DFT results

tetragonal CsKMg2As2 (space group P4mm, no. 99) | r2SCAN+SOC | calculated band gap: 1.46 eV
tetragonal ZrTiCu (space group I4mm, no. 107) | DFT (LDA) | calculated band gap: 0.00 eV
tetragonal Cd2ZnSe3 (space group I-4m2, no. 119), at a pressure of 3 GPa | hybrid DFT (HSE06) | calculated band gap: 1.83 eV; vs experimental value: Cd2ZnSe3 (alloy, P63mc) at ambient pressure: band gap 1.99 eV (295 K, photoluminescence)
CsKGeCl6 (space group F-43m) | DFT (LDA) | calculated band gap: 1.94 eV
tetragonal Y6AlSn (space group P4/mmm, no. 123) | BEEF-vdW | calculated band gap: 0.00 eV
trigonal Fe2Co3Si (space group P-3m1, no. 164) | PBEsol+SOC | calculated band gap: 0.00 eV
rhombohedral CdSiN2 (space group R-3m, no. 166) | HSE03 | calculated band gap: 0.00 eV
tetragonal RuIn3 (space group P4_2/mnm, no. 136), under biaxial strain of +2.4% in the (110) plane | Hartree-Fock | calculated band gap: 4.18 eV